{"formula": "alpha-AlLiO2", "sg": "#166", "case": "under 3 GPa", "measured": "AlLiO2 (P41212) at ambient pressure: volume = 10.52 Å³/atom (diffraction)", "xc": "rigid-ion Morse (force field)", "cell volume per atom [Å³/atom]": 7.8}
{"formula": "B3 OZn", "measured": "band gap = 3.27 eV (zinc blende)", "xc": "GW (G0W0@PBE)", "theoretical lowest direct bandgap [eV]": 1.797}
{"formula": "perovskite F3KZn", "sg": "#221", "case": "under 6 GPa", "measured": "F3KZn (Pm-3m) at ambient pressure: C11 = 134.5 GPa, C12 = 52.7 GPa, C44 = 38.1 GPa; F3KZn (perovskite, Pm-3m) at ambient pressure: shear modulus = 39.2 GPa (295 K, Hill average of measured single-crystal constants, ultrasonic pulse)", "xc": "PBEsol", "G_VRH [GPa]": 43.43, "Hill-averaged Young's modulus [GPa]": 114.9, "c11 [GPa]": 187.0, "c12 [GPa]": 69.21, "c44 [GPa]": 35.36}
{"formula": "Hg4S3Se", "sg": "#215", "xc": "PBEsol", "vt (polycrystal) [km/s]": 1.398, "Debye temperature from elastic constants [K]": 157.9}